In₈Y₃Ca (space group R3m)
functional: PET-OMAD-S (machine-learned potential)
remark: without LO-TO splitting
top zone-centre optical mode: 215 cm⁻¹

PtFeMg₂O₆ (space group R-3)
functional: SevenNet-0 (machine-learned potential)
remark: without LO-TO splitting
top zone-centre optical mode: 596 cm⁻¹

Al₄N₂AsSb (space group Pmm2)
functional: DFT-HSE06
remark: without LO-TO splitting
top zone-centre optical mode: 655 cm⁻¹

MgSn3 (space group Pm-3m)
functional: DFT-PBEsol
remark: without LO-TO splitting
top zone-centre optical mode: 151 cm⁻¹

HfY₅N₆ (space group C2/m)
functional: DFT-PBEsol
remark: without LO-TO splitting
top zone-centre optical mode: 567 cm⁻¹

CuPt₂Co (space group P4/mmm)
functional: PET-OMat-S (machine-learned potential)
remark: without LO-TO splitting
top zone-centre optical mode: 232 cm⁻¹

TiZrC₂ (space group P-3m1)
functional: DFT-HSE06
remark: without LO-TO splitting
top zone-centre optical mode: 720 cm⁻¹

Mg₂Si (space group Fm-3m)
functional: PET-OMat-S (machine-learned potential)
remark: without LO-TO splitting
top zone-centre optical mode: 277 cm⁻¹
observed: highest zone-centre phonon 266.9 cm⁻¹ (300 K, infrared-active TO mode)